DFT results

When SrCaSb (space group I4/mmm) is calculated with PET-OMat-S (machine-learned potential), the volume is 35.0 Å³ per atom.

When TiCuAl<sub>6</sub> (space group Fm-3m) is calculated with TM, the volume is 14.9 Å³ per atom.

We ran HISS+SOC on SrCa<sub>4</sub>CdS<sub>6</sub> (space group C2/m) and found that its volume is 23.3 Å³ per atom.

When Li (space group Im-3m) (+1.2% uniaxial strain along [001]) is calculated with HSE06, the volume is 20.7 Å³ per atom. When unstrained Li (Im-3m) is measured, the volume is 21.61 Å³/atom (293 K, diffraction).

When AlInGaBAs4 (space group Pm) is calculated with vdW-DF-C09, the volume is 22.0 Å³ per atom.

We ran HISS on Mg3ZnS3Te (space group Pm) and found that its volume is 24.1 Å³ per atom.

When NiCu<sub>4</sub> (space group I4/m) is calculated with EAM (force field), the volume is 11.7 Å³ per atom.

We ran BEEF-vdW on BaCaAg<sub>2</sub>As<sub>2</sub> (space group P-3m1) (+1% biaxial strain in the (11-20) plane) and found that its volume is 26.3 Å³ per atom.